Computed values

Crystal	Space group	System	Method	Remark	Result	experiment
ordered Ga0.5Al0.5As0.5Sb0.5	R3m	-	DFT-PBE	doubtful	G_VRH 30.23 GPa; E_VRH 76.05 GPa; C11 93.97 GPa; C12 33.52 GPa; C13 26.56 GPa; C33 109.8 GPa	-
NbWMoSi6	Fmm2	-	PET-OMAD-S (machine-learned potential)	-	G_VRH 144.6 GPa; E_VRH 346.4 GPa; Poisson's ratio (Voigt–Reuss–Hill average) 0.198; longitudinal wave speed cL in a polycrystal 7.250 km s⁻¹; vt (polycrystal) 4.450 km s⁻¹; elastic Debye temperature θD 611.5 K	-
OsRhAl2(110) surface	Fm-3m	16.9 Å film	DFT-PBE	doubtful	DOS near EF (about ±0.2 eV) 0.453 states/eV per atom	-
cubic caesium hexafluoroaluminate	Fm-3m	-	DFT-PBEsol	-	V/N 19.6 Å3/atom	volume = 20.26 Å³/atom (diffraction)